crystal	space group	system	theory	remark	maximum zone-center phonon frequency (no LO-TO splitting) [cm^-1]	experiment
intermetallic TiNiGa	I4mm	-	hybrid DFT (HSE06)	without LO-TO splitting	269	-
rhombohedral BiBaO3	R-3	-	optB88-vdW	without LO-TO splitting	448	BiBaO3 (monoclinic distorted perovskite, C2/m): highest zone-centre phonon 570 cm⁻¹ (Raman scattering)
ordered CuIn0.5Ga0.5Se1.5S0.5	P1	-	HISS	without LO-TO splitting	339	-
calcium palladium nickel phosphide (CaPdNiP2)	I-4m2	+1.2% uniaxial strain along [001]	DFT (r2SCAN)	without LO-TO splitting	387	-
CuYOSe	P4/nmm	-	DFT-PBEsol	without LO-TO splitting	525	-
Ta2TiSi2C5	P3m1	-4.5% biaxial strain in the (11-20) plane	PET-OMAD-S (machine-learned potential)	without LO-TO splitting	842	-
intermetallic Co2PdAl3	P4/mmm	-	MACE-MPA-0 (machine-learned potential)	without LO-TO splitting	347	-
LaIBr2	Cmc21	+2% uniaxial strain along [100]	CHGNet 0.3.0+D3(BJ) (machine-learned potential)	doubtful: it relaxed to a cell whose proportions differ from the given one's by over 8%; without LO-TO splitting	118	-
ordered Mg0.5Cd0.5GeP2	I-4	-	DFT-PBEsol	without LO-TO splitting	379	-
intermetallic TaPt5	C2/m	-	DFT-PBEsol	without LO-TO splitting	180	-
Al2GaP2N	Imm2	-	DFT-PBEsol	without LO-TO splitting	527	-
B2 AlNi	-	+1% uniaxial strain along [110]	hybrid DFT (HSE06)	without LO-TO splitting	295	-
calcium tantalum germanide (CaTaGe)	P4/nmm	-	DFT-PBEsol	without LO-TO splitting	223	-
SrIrRh	Imma	-	MACE-MPA-0 (machine-learned potential)	without LO-TO splitting	188	-
magnesium gallium tin oxide (MgGa2SnO6)	R3	-	r²SCAN+D3(BJ)	without LO-TO splitting	685	-
cadmium oxide (CdO)	I4/m	+3.6% uniaxial strain along [100]	hybrid DFT (HSE06)	without LO-TO splitting	556	unstrained CdO (rocksalt, Fm-3m): highest zone-centre phonon 262 cm⁻¹ (infrared measurements)